Calculated properties

BaSn2P2 [R-3m]
functional: r2SCAN
volume: 27.9 Å3/atom

KAlS2 [P-43m]
functional: r2SCAN
volume: 31.7 Å3/atom

trigonal CaI2 [P-3m1, no. 164]
functional: PBE
volume: 46.9 Å3/atom

hexagonal Rb3W2Cl9 [P63/mmc, no. 194]
functional: HSEsol
theoretical Eg^dir: 2.04 eV
theoretical band gap in the presence of spin-orbit coupling: 1.85 eV
volumetric mass density: 4.16 g/cc
decomposition energy ΔEd (compound minus competing phases): 28 meV atom⁻¹

CoBe2B2 [Immm]
functional: r2SCAN
enthalpy of formation: -0.01 eV per atom

LiNbO3-type MgSnO3
functional: r2SCAN
enthalpy of formation: -2.31 eV per atom

Ta2RhIrSn2 [I-42d]
functional: HSE06
theoretical Eg^dir: 1.68 eV

orthorhombic VReB [Ima2, no. 46]
functional: r2SCAN
volumetric mass density: 12.57 g/cc
decomposition energy ΔEd (compound minus competing phases): 33 meV atom⁻¹
cohesive energy: 6.71 eV per atom
electronic density of states at the Fermi level N(EF): 0.62 per eV per atom

rhombohedral Cr2Fe3Ge2 [R3m, no. 160]
functional: PBE
magnetic moment: 0.29 Bohr magnetons per atom

orthorhombic AgBiS2 [Pnma, no. 62]
functional: r²SCAN+D4
magnetic moment: 0.00 Bohr magnetons per atom

orthorhombic AcNiSn [Pnma, no. 62], spin-paired calculation
functional: r2SCAN
theoretical band gap Eg: 0.00 eV

Ho2Nb2Ru7Ge6 [Fmmm], no spin
functional: PBE
bulk modulus B0: 176 GPa

tetragonal SrCa(O2)2 [I41/a, no. 88]
functional: HSE06
theoretical band gap Eg: 5.28 eV

monoclinic Cs2LiAs7 [P21, no. 4]
functional: r²SCAN+rVV10
volumetric mass density: 4.22 g/cc
decomposition energy ΔEd (compound minus competing phases): -4 meV atom⁻¹
cohesive energy: 2.92 eV per atom

double perovskite Ca2CoReO6
functional: r²SCAN+U
theoretical band gap Eg: 0.07 eV

cubic Ca2Pd6Ge [Fm-3m, no. 225]
functional: r2SCAN
enthalpy of formation: -0.69 eV per atom

orthorhombic PdF2 [Immm, no. 71]
functional: r2SCAN
volume: 14.7 Å3/atom
lab value: PdF2 (P42/mnm): volume 13.87 Å³/atom (diffraction)

tetragonal Cs2SiH2Br4 [I4/mmm, no. 139], gap: G0W0, wavelength: 589, thickness: 500
functional: r²SCAN+rVV10 with independent particles and G0W0's gap
spread of the absorption onset energy E_onset between polarisations: 0.12 eV
absorption coefficient at 589 nm: 0.00 per μm
high-frequency dielectric constant ε∞ in the independent-particle approximation: 2.65
Abbe no.: 54.0

cubic PaNiGa [F-43m, no. 216]
functional: r2SCAN
volumetric mass density: 10.17 g/cc
decomposition energy ΔEd (compound minus competing phases): 53 meV atom⁻¹
cohesive energy: 5.10 eV per atom

rhombohedral Pb7Hg3S10 [R3m, no. 160]
functional: r²SCAN+rVV10
magnetic moment: 0.00 Bohr magnetons per atom

rhombohedral Ce2Mn2Fe15 [R-3m, no. 166]
functional: PBE
magnetic moment: 1.43 Bohr magnetons per atom

IrSbTe [Pmn21], no spin
functional: r²SCAN+rVV10
enthalpy of formation: -0.48 eV per atom

ScNbO4 [C2/m]
functional: r2SCAN
volume: 13.7 Å3/atom

ZrGeTe [P4/nmm]
functional: r²SCAN+rVV10
magnetic moment: 0.00 Bohr magnetons per atom